Computed values

Within r2SCANh, MnLi2SiTe4 in I-42m (on the lattice of MgLi2SiTe4) is found to have a largest local spin magnetic moment μ_spin of 4.443 μ_B. Within PET-OMAD-S (machine-learned potential), Sn3Rh6SrAs in No. 187 (under +2.25% shear between [11-20] and [1-100]) is found to have an E(ε) − E(0) of 1.631 meV atom⁻¹ and a shearing stress (τ) of 1.312 GPa. As measured, unstrained SiO2 (C2/c) has a volume of 11.38 Å³/atom (diffraction). Within non-SCC DFTB (tight binding), coesite (silica) ((010) biaxial strain, ε = +0.8%) is found to have a cell volume per atom of 11.1 Å³ per atom. CrVO4-type gallium phosphate (at the lattice parameters of AlPO4) was studied in r2SCAN, where its incompressibility equals 173 GPa. GeSi3C3Sn in P3m1 (-2% uniaxial strain along [0001]) was studied in M06-SX, where its N(E) within ~0.4 eV of E_F equals 0.070 states/eV per atom. Zn2Ni2SrBaGe4 in No. 21 (P = 12 GPa) was studied in r2SCAN, where its longest Sr–neighbour distance in the first coordination sphere equals 3.250 angstrom and its volumetric strain equals -11.65 %. Within PBEsol, Ni3Hf4 in No. 191 (at the lattice parameters of Ta4Ni3) is found to have an incompressibility of 232 GPa. Within PET-MAD-S 1.6 (machine-learned potential), MoVSiC3 in No. 156 is found to have a lowest Γ-point phonon frequency excluding acoustic modes (imaginary reported as negative) of 121.8 cm^-1.